Simulation summary

formula, symmetry, system, expt., functional, remark, result
Mo3 Nb1 S2 Se6, P3m1, -, -, LDA, -, average volume per atom 19.1 Å³/atom
Ga3 In3 Lu2 N8, P3m1, -, -, PET-MAD-S 1.6 (machine-learned potential), -, formation energy from the elements -0.66 eV per atom
Ge2SSe2Te, P3m1, on the lattice of Zr2SSe2Te, -, rVV10, -, calculated band gap Eg 0.00 eV
As1 Cd1 N1 Th1, R-3m, "+1.5% [11-20] uniaxial strain, lateral dimensions fixed", -, r2SCAN+rVV10, -, calculated band gap Eg 0.76 eV
B1 Li1 Se2, I-42d, at a pressure of 3 GPa, -, r2SCAN+D3(BJ), -, lowest zone-centre optic mode frequency (negative when imaginary) 95.20 cm⁻¹; direction-averaged optical dielectric constant 5.905; polarization-averaged long-wavelength refractive index 2.430; birefringence n∥ − n⊥ relative to the optic axis -0.003
In3 La1 Sc2, P4/mmm, -, -, SG4, -, average volume per atom 24.2 Å³/atom
Be1 S2 Zn1, Pmn2_1, -, -, PET-OMAD-S (machine-learned potential), -, "lowest zone-centre optic mode frequency (negative when imaginary) 85.28 cm⁻¹; κl,avg (300 K) 20.52 W m⁻¹ K⁻¹; Tr(κL)/3 at 300 K with zero isotopic mass variance 21.69 W m⁻¹ K⁻¹"
Cu1 Ga2 Li1 S2 Se2, C2, +1.2% (010) biaxial strain, -, r2SCAN, -, energy difference ΔE with respect to the unstrained lattice 1.308 meV/atom; direction-averaged in-plane stress σip (positive for tension) 0.826 GPa
Ga7 Hf1, Fm-3m, -, -, PBEsol, -, DOS near EF (about ±0.2 eV) 0.467 states/eV per atom
anti-La2O3-type Mg3N2, -, -, Mg3N2 (Ia-3): band gap = 2.8 eV, PBEsol, -, calculated band gap Eg 1.65 eV
Sr2CuZnO4, P4/mmm, +1% biaxial strain in the (001) plane, -, r2SCAN, -, strain perpendicular to the (001) plane -0.492 %
ordered Mg0.5Zn0.5O, P-4m2, -, -, PET-OMAD-S (machine-learned potential), -, average volume per atom 11.9 Å³/atom
AgZn2GaTe4, I-42m, -, -, evGW0@PBEsol, -, calculated Eg^dir 1.617 eV
La1 N2 Se1 Ta1, P4mm, -, -, r2SCAN, -, "lowest zone-centre optic mode frequency (negative when imaginary) 87.40 cm⁻¹; κl,avg (300 K) 10.67 W m⁻¹ K⁻¹; lattice thermal conductivity perpendicular to the c axis at 300 K 13.92 W m⁻¹ K⁻¹; c-axis lattice thermal conductivity at 300 K 4.159 W m⁻¹ K⁻¹; Tr(κL)/3 at 300 K with zero isotopic mass variance 10.80 W m⁻¹ K⁻¹"
C1 N2 Zn1, R-3m, -, -, PBEsol, -, total (electronic + ionic) dielectric constant 16.6
Cu1 Nb2 Sn1, P4/mmm, -, -, SevenNet-l3i5 (machine-learned potential), -, isotropic shear modulus μ (Hill approximation) 37.46 GPa; E_Hill 103.4 GPa; C11 166.4 GPa; C12 150.7 GPa; C13 111.7 GPa; C33 210.4 GPa
chalcopyrite AgFeSe2, -, -, -, r2SCAN, -, highest spin moment of any atom 3.518 Bohr magnetons
ordered PbSe1.5S0.5, Fmm2, -, -, TPSS, doubtful: the cell and its end members may not have kept one structure, ΔE_mix vs. I4/mcm PbSe2 and I4/mcm PbS2 10.84 meV/atom
Ag1 W5, Cmmm, -, -, EAM (force field), -, bulk modulus B0 255 GPa
Al1 Cs1 Se3, Cc, +0.8% (001) biaxial strain, -, PBEsol, without LO-TO splitting, highest-frequency Γ mode without LO–TO splitting 396 cm⁻¹
Hf1 Pt2 S3 Se3, P3m1, -, -, rVV10, -, average volume per atom 21.7 Å³/atom
S4 Sc2 Zr1, Cmmm, -, -, WC, -, average volume per atom 19.1 Å³/atom
2H-Ge, -, uniaxially strained by -1% along [1-100], -, M06, -, calculated Eg^dir 0.848 eV
N2 O1 Ti2, I4/mmm, -, -, DD-r2SCANH, -, calculated Eg^dir 2.247 eV